When Ga incorporated on the Si sublattice (next to 4 Ge) in ordered Si0.5Ge0.5 (Amm2) (-1.2% biaxial strain in the (100) plane (cubic {110}), 1 in 16 substituted) is calculated with LDA, the theoretical gap between filled and empty levels is 0.000 eV. We ran GGA-PBE on a (11-20)-oriented CdPbSSe surface (R3m) (10.6 Å thin film) and found that its surface energy is 0.25 J/m2. When a (110)-oriented Ni2CoMn surface (F-43m) (7.9 Å thin film) is calculated with GGA-PBEsol, the surface energy is 2.22 J/m2. When a neutral O vacancy (next to 1 Ti) in HfGeZrTiO8 (C2) (24-atom cell) is calculated with r²SCAN, the mean outward shift of the defect site's first shell of neighbours is -0.141 Å and the largest shift of a host atom is 0.193 Å. When Mg9Te8S (Cm) (near configuration) is calculated with HSE06@PBE, the theoretical widest gap near the Fermi level is 3.079 eV and the theoretical gap between filled and empty levels is 3.079 eV. When GaAlCs2S4 (C2) is calculated with r²SCAN, the transverse speed of sound in a polycrystal is 1.604 km/s and the elastic Debye temperature is 168.9 K. When BiBaLi (P-62m) is calculated with GGA-PBEsol (remark: doubtful: it includes the strain energy of another functional's geometry), the formation energy is -0.81 eV/atom. We ran LDA on VHf3O8 (Cm) and found that its magnetic moment is 0.08 μB/atom. When Pt incorporated on the Au sublattice in AuNb3 (Pm-3n) (sublattice concentration 1/8) is calculated with MACE-MPA-0 (machine-learned potential), the substitution energy is -1.38 eV. When WMoNbTaAs8 (Cm) is calculated with r²SCAN, the formation energy is -0.37 eV/atom. We ran GGA-PBEsol on In2Ga2AlAs5 (Cm) (remark: doubtful: the gap is so narrow that the bands may be inverted) and found that its hole mass (harmonic mean over directions) is 0.051 m_e. When a (001)-oriented SnHfO4 surface (P2_1/c) (5.3 Å thin film) is calculated with LDA (remark: doubtful: it includes the strain energy of another functional's geometry), the surface energy is 1.69 J/m2. When a (110)-oriented ordered Rb0.5Na0.5F surface (P4/mmm) (10.6 Å thin film) is calculated with GGA-PBEsol, the electron affinity is 0.98 eV. We ran PET-OMat-S (machine-learned potential) on VTaH (Cm) (remark: without LO-TO splitting) and found that its highest zone-center phonon is 1506 cm-1. When a neutral S vacancy defect (next to 1 Bi and 2 Sb) in a sheet of BiSb3S3Te3 (cell size N_atoms = 20) is calculated with GGA-PBE (remark: doubtful), the electron affinity is 4.07 eV. In the lab, PbTe (Fm-3m) shows an ionisation energy of 5 eV (photoemission threshold). When a (110)-oriented rock salt PbTe surface (Fm-3m) (11.4 Å thin film) is calculated with HSE06@PBE, the ionization potential is 4.66 eV. We ran GGA-PBE on a Pt substitutional in Fe (I4/mmm) (sublattice concentration 1/32) and found that its lattice constant a is 2.436 Å, its lattice constant c is 3.693 Å, its mean distance from the doped site to its 12 nearest neighbours is 2.555 Å and its change in volume per atom is 1.737 %. We ran GGA-PBE on LuYLa2O6 (Cm) (remark: doubtful) and found that its hole mass (harmonic mean over directions) is 1.162 m_e. We ran GGA-PBE on a (100)-oriented MoGeSi surface (I4mm) (6.5 Å thin film) and found that its density of states within about 0.2 eV of the Fermi level is 0.757 states/eV per atom. As measured, NbSe2 (P63/mmc) has a work function of 5.9 eV. When a free-standing 2D crystal of 3R-NbSe2 (R3m) (number of layers: 3) is calculated with optB86b-vdW, the work function is 5.76 eV. We ran SCAN on the (100) surface of BAl2P2As (Imm2) (5.5 Å film) and found that its ionization potential is 5.59 eV. We ran GGA-PBE on ordered Ba0.25Sr0.75 (Fm-3m) and found that its density of states within about 0.4 eV of the Fermi level is 1.374 states/eV per atom, its shear modulus (Hill average) is 3.85 GPa, its Young's modulus (Hill average) is 10.30 GPa, its energy of mixing from Sr and Ba in the Im-3m structure is -2.488 meV/atom and its Poisson's ratio (Hill average) is 0.337. Measurements on MgO (Fm-3m) find a surface energy of 1.2 J/m² (single crystal, solid-vapour). We ran TPSS on a (10-10)-oriented wurtzite MgO surface (P6_3mc) (8.6 Å thin film) (remark: doubtful: it includes the strain energy of another functional's geometry) and found that its surface energy is 1.31 J/m2. When a (10-10)-oriented BaNaP surface (P-62m) (6.8 Å thin film) is calculated with GGA-PBE, the ionization potential is 2.59 eV.